RhPt2 (space group P-3m1); DFT-r2SCAN; crystal density 18.40 g/cc; average nearest-neighbor distance 2.724 Å; lattice parameter a 2.761 Å; c-axis length 6.741 Å; avg. NN distance at the Rh site (12 neighbors) 2.742 Å
CoNi₃Sc₆Zn₂ (space group #107), (001) in-plane biaxial strain of +0.8%; DFT-PBEsol; average volume per atom 16.1 Å³/atom
MgLi2SiTe4 (space group I-42m); DFT-PBEsol (remark: doubtful); directional harmonic mean hole mass ⟨1/m_h*⟩⁻¹ 0.996 m₀
AlRh₂Si₂ (space group #164), fixed Ni₂AlSi₂ cell; DFT-r2SCAN; lowest zone-center optical phonon frequency (negative if imaginary) 196.2 cm^-1
K₄PbSe₂SnTe₂ (space group #6); DFT-r2SCAN; calculated energy band gap 1.21 eV
Nb6Cu3Ag (space group Amm2), -1.5% biaxial strain in the (010) plane; DFT-r2SCAN; electronic density of states near the Fermi level (within about 0.2 eV) 0.562 states/eV per atom; energy difference ΔE with respect to the unstrained lattice 6.915 meV/atom; average in-plane normal stress (+ tensile, − compressive) -4.723 GPa
CoPt₂Sn (space group #123); r2SCAN+rVV10 (remark: not the ground state); average volume per atom 15.3 Å³/atom
NiSnF6 (space group R-3), -3% uniaxial strain along [0001]; MACE-MPA-0 (machine-learned potential); average volume per atom 13.8 Å³/atom; vs experiment: unstrained NiSnF6 (R-3): volume = 13.18 Å³/atom (diffraction)
Sr2InO3F (space group P4/nmm); DFT-HSE06; crystal density 5.377 g/cc; average nearest-neighbor distance 2.220 Å; lattice parameter a 4.100 Å; c-axis length 13.12 Å; average distance from the Sr site to the atoms in its nearest-neighbour shell 2.491 Å
LiNSSr₂ (space group #123); DFT-HSE06; electron effective mass m* 0.31 m₀
P₃PbSbSiZn₂ (space group #1); TASK (remark: doubtful: the gap is so narrow that the bands may be inverted); electron effective mass m* 0.28 m₀
ZrAu2Ga (space group I4/mmm); DFT-r2SCAN; ρλ perpendicular to the c-axis 14.55 10⁻¹⁶ Ω m²; c-axis resistivity–mean free path product 8.891 10⁻¹⁶ Ω m²